First-principles data

## zinc-blende CdS (space group F-43m), +1% uniaxial strain along [001], other dimensions held
LAK results
strain energy: 0.343 meV atom⁻¹
applied uniaxial stress (σ > 0 for tension): 0.686 GPa

## CoTeI (space group Pmmn), at 3 GPa
rVV10 results
min. optical phonon freq. at Γ (imag. as negative): 52.74 cm-1

## SrSnF6 (space group R-3)
SevenNet-l3i5 (machine-learned potential) results
remark: without LO-TO splitting
ω_max(Γ): 557 cm-1

## FeCoNi2 (space group P4/mmm), -2% biaxial strain in the (001) plane
MACE-MPA-0 (machine-learned potential) results
min. optical phonon freq. at Γ (imag. as negative): 182.2 cm-1

## Ba4N2HI (space group R-3m)
PBEsol results
remark: without LO-TO splitting
ω_max(Γ): 705 cm-1

## β-NaS (space group P63/mmc)
HSE06 results
volume per atom: 22.3 Å3/atom
experimental value: NaS (R-3m): volume 26.23 Å³/atom (diffraction)

## GeS (space group P3m1), +2% biaxial strain in the (0001) plane
rev-vdW-DF2 results
strain energy: 4.203 meV atom⁻¹
direction-averaged in-plane stress σip (positive for tension): 1.410 GPa

## MgScYAl (space group F-43m)
PBEsol results
remark: without LO-TO splitting
ω_max(Γ): 259 cm-1

## SrCaPCl (space group P3m1)
MS2 results
volume per atom: 31.2 Å3/atom

## TiMo2Nb3C3 (space group R3)
MACE-MPA-0 (machine-learned potential) results
remark: without LO-TO splitting
ω_max(Γ): 581 cm-1

## MgTe (space group R3m)
B3LYP results
calculated bandgap energy: 3.72 eV
experimental value: MgTe (phase not stated): band gap 3.6 eV

## BaAgP (space group P63/mmc)
r²SCAN+D3(BJ) results
volume per atom: 25.8 Å3/atom
experimental value: volume 25.76 Å³/atom (diffraction)